{"compound": "2H-tungsten diselenide", "system": "[1-100], [0001] shear strain component = +3%", "method": "PBE+D3(BJ)", "remark": "without LO-TO splitting", "highest-frequency Γ mode without LO–TO splitting [cm^-1]": 306, "experiment": "unstrained WSe2 (P63/mmc): highest zone-centre phonon 310 cm⁻¹ (resonant Raman scattering)"}
{"compound": "yttrium scandium gallium nitride YSc₃GaN₅", "space_group": "I4mm", "method": "B3LYP", "computed smallest direct gap [eV]": 1.648}
{"compound": "cobalt palladium silicide Co₃PdSi₄", "space_group": "R3", "method": "PET-OMat-S (machine-learned potential)", "K_0 [GPa]": 199}
{"compound": "CuC2N2S2", "space_group": "P-1", "system": "+2% biaxial strain in the (010) plane, other dimensions held", "method": "PBE+D3(BJ)", "nearest-neighbor distance averaged over all atoms [angstrom]": 1.408, "minimum first-shell distance around C [angstrom]": 1.183, "maximum distance from C to its first-shell neighbors [angstrom]": 1.183}
{"compound": "HfTiO4", "space_group": "Cm", "system": "+2% biaxial strain in the (010) plane", "method": "MACE-MPA-0 (machine-learned potential)", "atomic volume [Å³/atom]": 14}
{"compound": "TiO₂ (titanium dioxide)", "space_group": "C222₁", "method": "DFT-PBE", "lowest optical phonon frequency at Γ (imaginary shown as negative) [cm^-1]": 14.93}
{"compound": "ordered In₀.₅Al₀.₅Sb", "space_group": "P-4m2", "method": "HSE06@PBE", "computed smallest direct gap [eV]": 1.210}
{"compound": "rutile GeO2", "space_group": "P42/mnm", "system": "+0.5% biaxial strain in the (001) plane", "method": "DFT-PBE", "out-of-plane strain normal to (001) [%]": -0.297}